First-principles data

Calculations on wurtzite MgO [P63mc] (on the lattice of ZnO) with DFT-r2SCAN yield an elastic constant C33 of 181.3 GPa, an elastic constant C44 of 54.57 GPa, a Poisson's ratio (Hill average) of 0.310, a longitudinal speed of sound in a polycrystal of 8.382 km/s, a transverse speed of sound in a polycrystal of 4.399 km/s and an elastic Debye temperature of 641.9 K. Measurements on unstrained MgO (Fm-3m) find a transverse speed of sound of 6.04 km/s (isotropic average) and a Debye temperature of 945 K (300 K, from elastic constants). Measurements on unstrained MgO (periclase, Fm-3m) find a Poisson's ratio of 0.182 (298 K, isotropic average from single crystal, ultrasonic interferometry). Measurements on unstrained MgO (rock salt, Fm-3m) find a longitudinal speed of sound of 9.67 km/s (300 K, Hill average of single-crystal constants, ultrasonic pulse).

With revPBE, we obtain for Zn2Sc2O5 [P63/mmc] (remark: doubtful: it includes the strain energy of another functional's geometry) a formation energy of -2.49 eV/atom.

With DFT (LDA), we obtain for γ-Co<sub>2</sub>SiO<sub>4</sub> (-3% biaxial strain parallel to (001)) a magnetic moment of 0.86 μB/atom.

With DFT (LDA), we obtain for SrBaHf2O6 [P4/mmm] (on the lattice of SrPbHf2O6) a calculated smallest direct gap of 3.769 eV.

With r²SCAN+rVV10, we obtain for BaSrHfRuO<sub>6</sub> [F-43m] a calculated band gap of 0.00 eV.

Calculations on Mg3SnO [Pm-3m] with DFT-PBE yield a volume of 16.9 Å³/atom.

Calculations on kyanite (Al<sub>2</sub>SiO<sub>5</sub>) [P-1] with rigid-ion Morse (force field) yield a volume of 9.1 Å³/atom. When it is measured, the volume is 9.14 Å³/atom (diffraction).

Calculations on K<sub>2</sub>TaSbO<sub>6</sub> [P4/mmm] with DFT-PBE (remark: doubtful) yield a hole mass (harmonic mean over directions) of 1.253 m_e.

With HSE03, we obtain for BiSbSe<sub>2</sub>Te [R3m] a calculated band gap of 0.59 eV. Measurements on BiSbSe2Te (alloy, R-3m) find a band gap of 0.16 eV (300 K, onset of infrared transmittance).

With DFT-PBEsol, we obtain for W<sub>2</sub>MoO<sub>9</sub> [P-3m1] (uniaxial strain ∥ [0001]: +0.8%) a mean transverse strain of -0.295 %.

Calculations on Mo2S3Te [P3m1] (-1.5% uniaxial strain along [0001]) with PBE+D3(BJ) yield a calculated band gap of 0.21 eV.

Calculations on Ce<sub>2</sub>BiO<sub>2</sub> [I4/mmm] with DFT-PBE yield a density of states within about 0.2 eV of the Fermi level of 2.116 states/eV per atom, a spin polarisation near the Fermi level of 91.34 % and a largest spin moment on one atom of 0.512 μB.

With DFT-r2SCAN, we obtain for H<sub>2</sub>Cd<sub>2</sub>SiO<sub>5</sub> [Imm2] a hole mass (harmonic mean over directions) of 2.403 m_e.

Calculations on TiW<sub>4</sub> [C2/m] with DFT-PBE yield a shortest distance from Ti to its first shell of neighbours of 2.741 Å and a longest distance from Ti to its first shell of neighbours of 2.775 Å.

Calculations on MgCdSn<sub>2</sub>O<sub>6</sub> [R3] (+1% biaxial strain parallel to (0001)) with MACE-MPA-0 (machine-learned potential) yield a volume of 12.7 Å³/atom.

With optB88-vdW, we obtain for ScN [P63/mmc] (+1.5% biaxial strain in the (0001) plane) an electron effective mass of 0.38 m_e.